Compound; Symmetry; System; Method; Remark; Result; experiment
Ba2Mn4PbGe3; Amm2; -; PBEsol; -; "mixing enthalpy with respect to I4/mmm BaMn₂Ge₂ and I4/mmm BaMn₂Pb₂ 27.14 meV per atom; Hill-averaged Poisson ratio 0.270; isotropic aggregate V_P 3.669 km/s; v_t (polycrystal) 2.059 km/s; θ_D from the mean sound velocity 246.4 K"; -
Ca₄Ga₆O₁₃; I4̄3m, no. 217; fixed Ca₄Al₆O₁₃ cell; HSE12s; -; theoretical energy gap 5.4 eV; -
Ca2ZnAuN; P4/mmm; -; HSE06; without LO-TO splitting; highest-frequency Γ mode without LO–TO splitting 557 cm⁻¹; -
Sc₄AsSb₂Bi; P2/m, no. 10; -1.2% (001) biaxial strain; HSE06; -; "density of states within about 0.2 eV of the Fermi energy 0.106 states/eV per atom; total energy per atom referenced to zero strain 2.703 meV per atom; mean in-plane stress (negative in compression) -1.537 GPa"; -
Pb₃Sc₄O₉; R3̄, no. 148; -; EV93; doubtful; electron effective mass 0.44 m_0; -
ZrVZn; P4/nmm; at 2.5 GPa; WC; -; density of states within about 0.2 eV of the Fermi energy 0.973 states/eV per atom; -
B₅P₂As₂Sb; R3m, no. 160; -; TASK; -; theoretical energy gap 0.7 eV; -
ordered Sr₀.₅Ca₀.₅Mg₂SiSn; Amm2, no. 38; fixed SrCaMg₄Ga₂Sn₂ cell; LDA; -; density of states within about 0.2 eV of the Fermi energy 0.397 states/eV per atom; -
GeInSbSe; P3m1, no. 156; fixed GeGaSbSe cell; B3PW91; -; theoretical direct band gap 1.162 eV; -
HfS₂; R3̄m, no. 166; -; HSE06; -; theoretical direct band gap 2.866 eV; -
Na₃WO₃F₃; R3, no. 146; uniaxially strained by -1.2% along [0001]; SOGGA11; -; "average electronic part of the relative permittivity 2.269; static refractive index n(0) averaged over directions 1.506; extraordinary minus ordinary refractive index -0.071"; -
TiTa₂Pt; Ama2, no. 40; -; PBEsol; -; average volume per atom 16 Å3/atom; -
RbYSTe; R3m; on the lattice of CsYSTe; PBEsol; -; theoretical energy gap 1.1 eV; -
Ag₄IrCu; I422, no. 97; -; LAK; -; density of states within about 0.2 eV of the Fermi energy 0.390 states/eV per atom; -
La₂PtGe₃; Imm2, no. 44; -; HSE06; -; average volume per atom 23 Å3/atom; -
Na₂TiSe₃; Imm2, no. 44; -; PBEsol; -; static dielectric constant 7; -
B2 CoGa; -; shear strain of +2.25% between the [001] and [110] directions; HSE06; -; minimum optical phonon frequency ω_min at the Γ point (imaginary modes negative) 226.3 cm⁻¹; -
MgC2; C2/m; -; r2SCAN; -; "theoretical density 2.208 g/cm³; mean NN distance 1.570 Å; a 6.569 Å; b lattice parameter 3.436 Å; c-axis length 6.686 Å; angle between the a and c axes of the conventional cell 105.6 deg"; MgC2 (P42/mnm): density 2.073 g/cm³ (X-ray)
TlAsF₆; R3̄, no. 148; +3% (112̄0) biaxial strain; r2SCAN; -; "c-axis length 7.751 Å; theoretical density 5.177 g/cm³"; unstrained TlAsF6 (R-3): a = 7.508, c = 7.674 Å (single crystal, 200 K, single-crystal X-ray diffraction)
CuAu-type NiPt; -; -; LDA; "doubtful; without LO-TO splitting"; highest-frequency Γ mode without LO–TO splitting 266 cm⁻¹; -
Al₂Sn₂Si₂O₁₁; P1̄, no. 2; -; PBEsol+D3(BJ); doubtful: it includes the strain energy of another functional's geometry; mixing enthalpy with respect to P1̄ Al₂Si₄O₁₁ and P1̄ Al₂Sn₄O₁₁ 134.7 meV per atom; -
Al₃PAs₂; Imm2, no. 44; at 2 GPa; PET-OMat-S (machine-learned potential); -; "direction-averaged lattice contribution to the thermal conductivity at 300 K 45.57 W/mK; mean κ_lat of the monoisotopic crystal at T = 300 K 45.57 W/mK"; -
ordered TiS₀.₅Se₁.₂₅Te₀.₂₅; P3m1, no. 156; -; r2SCAN+rVV10; -; formation energy from the elements -1.3 eV/atom; -
Sr₂CrO₂Cl₂; I4/mmm, no. 139; -; PBEsol; not the ground state; "elastic stiffness c33 72.21 GPa; elastic stiffness c44 27.34 GPa; maximum local spin moment 3.034 μ_B; Hill-averaged Poisson ratio 0.248; isotropic aggregate V_P 5.210 km/s; v_t (polycrystal) 3.015 km/s"; -
Cr₂Tl; I4/mmm, no. 139; -; HSE06; -; average volume per atom 15 Å3/atom; -
AgC₂N₃; Pnma, no. 62; -1% (001) biaxial strain; PET-OMat-S+D3(BJ) (machine-learned potential); -; average volume per atom 14 Å3/atom; unstrained AgC2N3 (Pnma): volume 14.53 Å³/atom (diffraction)
TiZn₅; Cmmm, no. 65; -; r2SCAN; -; minimum optical phonon frequency ω_min at the Γ point (imaginary modes negative) 115.0 cm⁻¹; -
alpha-V2O5; Pmmn; +4.5% uniaxial strain along [010]; LDA; -; theoretical energy gap 1.7 eV; unstrained V2O5 (orthorhombic Pmmn): optical gap 2.08 eV (powder, 300 K, UV-vis diffuse reflectance)
MgCa₂F₆; P3̄1m, no. 162; uniaxially strained by +3% along [0001]; PBEsol; without LO-TO splitting; highest-frequency Γ mode without LO–TO splitting 422 cm⁻¹; -
BaIrRhO6; P312; +1% uniaxial strain along [0001]; HSE06; -; "total energy per atom referenced to zero strain 0.388 meV per atom; tension-positive uniaxial stress 0.850 GPa"; -
Zr₂Cu₃Si; R3̄m, no. 166; -; r2SCAN; -; formation energy from the elements -0.4 eV/atom; -
RhRuAl₂; Fm3̄m, no. 225; fixed RhCoAl₂ cell; HSE06; -; theoretical energy gap 0.0 eV; -